At the hybrid DFT (HSE06) level, Ga4AlAs3Sb2 (Imm2) (+0.75% biaxial strain in the (100) plane) shows a theoretical min. direct gap of 0.882 eV, a strain energy per atom of 1.220 meV per atom and a mean in-plane stress (negative in compression) of 1.057 GPa.
According to hybrid DFT (HSE06), UPSe (P4/nmm) (+2.4% uniaxial strain along [001]) (remark: doubtful) has an average volume per atom of 21.4 Å3/atom. In experiments on unstrained UPSe (P4/nmm), the volume is 21.30 Å³/atom (diffraction).
According to PBEsol+SOC, Co2AgS4 (Fd-3m) has an electronic density of states near the Fermi level (within about 0.4 eV) of 0.551 states/eV per atom.
According to MACE-MPA-0 (machine-learned potential), ordered Ga0.2Al0.8P (I-4m2) has a lowest Γ-point phonon frequency excluding acoustic modes (imaginary reported as negative) of 87.72 cm⁻¹.
According to DFT (r2SCAN), Ta2V2CrRh (P-1) has a density ρ of 11.66 g cm⁻³, an avg. NN distance rNN of 2.632 Å, a lattice parameter a of 5.145 Å, a b-axis length of 6.121 Å and a unit-cell parameter c of 6.152 Å.
According to MACE-MPA-0 (machine-learned potential), YAgCuSn (F-43m) (remark: without LO-TO splitting) has a highest phonon wavenumber at q = 0 (without LO–TO splitting) of 150 cm⁻¹.
At the DFT-PBEsol level, La3Fe2Co6Ni (R-3m) shows a magnetic moment of 0.54 Bohr magnetons per atom.
At the r2SCAN+rVV10 level, Fe2B (I4/mcm) shows a theoretical band gap Eg of 0.00 eV. Measurements on Fe2B (I4/mcm) find a band gap of 0 eV (a metal, no gap).
According to DFT-PBEsol, FrKMnF5 (Pmmm) has a magnetic moment of 0.00 Bohr magnetons per atom.
According to DFT (r2SCAN), Ta2MoSi2 (P4/mbm) has an electronic density of states near the Fermi level (within about 0.2 eV) of 0.524 states/eV per atom, a polycrystalline shear modulus in the Voigt-Reuss-Hill approximation of 133.3 GPa, a VRH Young's modulus of 335.6 GPa, a C11 of 413.9 GPa, a C12 of 147.3 GPa and a C13 of 163.7 GPa.
At the HSE03 level, Sn2Te (P63/mmc) shows a theoretical band gap Eg of 0.00 eV.
According to BEEF-vdW, SrBa2YTe4 (P2/m) (on the lattice of SrCa2YTe4) has an electronic density of states near the Fermi level (within about 0.2 eV) of 0.282 states/eV per atom.
At the MGGAC level, CsInZnF6 (P312) shows an effective mass of electrons of 0.64 m0.
At the r2SCAN+rVV10 level, CrCl2 (P21) shows a magnetic moment of 0.00 Bohr magnetons per atom.
At the SOGGA level, CaYAg2Sn2 (P-3m1) shows an electronic density of states near the Fermi level (within about 0.2 eV) of 0.427 states/eV per atom.
According to r2SCAN+D3(BJ), C8H8BrNO2 (P21) has an effective mass of electrons of 4.14 m0.
At the DFT (r2SCAN) level, Ni9ZnSn2 (P4/mmm) shows a formation energy from the elements of -0.11 eV/atom.
At the DFT (r2SCAN) level, KHg2PSe4 (I222) shows a hole conductivity effective mass (directional harmonic mean) of 0.334 m0.
According to DFT-PBEsol, Fe4Ir (I4/m) has an electronic density of states near the Fermi level (within about 0.2 eV) of 0.961 states/eV per atom, a near-EF spin polarization of 3.31 % and a max. atomic spin moment ms of 2.425 μB.
According to DFT (r2SCAN), TaNb3AsP3 (Cm) has a shortest bond length from Ta to its first coordination sphere of 2.533 Å and a longest Ta–X distance (X = first-shell neighbor) of 2.609 Å.
At the DFT (r2SCAN) level, Ca3Ga2O6 (I4/mmm) (+2% uniaxial strain along [100]) shows a strong optical absorption onset E_onset at 10 μm⁻¹ of 4.983 eV, a reflectivity R(λ = 589 nm) of 10.78 %, a 589 nm refractive index of 1.978, an optical constant k at λ = 589 nm of 0.000, a 193 nm refractive index of 2.379 and an optical constant k at λ = 193 nm of 0.513.
At the DFT-PBEsol level, ordered Mg0.75Cd0.25F2 (Cmmm) shows a longest Mg–X distance (X = first-shell neighbor) of 2.046 Å.
At the DFT-PBEsol level, CsPrCdSe3 (Cmcm) (-3% biaxial strain in the (001) plane, other dimensions held) shows an electronic density of states near the Fermi level (within about 0.4 eV) of 0.937 states/eV per atom, a near-EF spin polarization of 99.99 %, a max. atomic spin moment ms of 2.024 μB and a mean in-plane stress (negative in compression) of -1.918 GPa.
At the hybrid DFT (HSE06) level, KPH (P1) (-1.5% uniaxial strain along [100]) shows a theoretical min. direct gap of 2.799 eV.